First-principles data

Measurements on C22H19NOSe (P1) at ambient pressure find a volume of 10.32 Å³/atom (100 K, diffraction). rVV10 gives C$_{22}$H$_{19}$NOSe (P1) (at 2 GPa) (remark: doubtful: the cell isn't fully relaxed) an average volume per atom of 9.0 Å³ per atom. DFT-PBEsol predicts that Pb$_4$Mg$_3$S$_3$Se$_4$ (R3m) ([11$\bar{2}$0]–[0001] shear strain: +2.25%) has a strain energy per atom of 1.623 meV atom⁻¹ and a stress in shear of 0.978 GPa.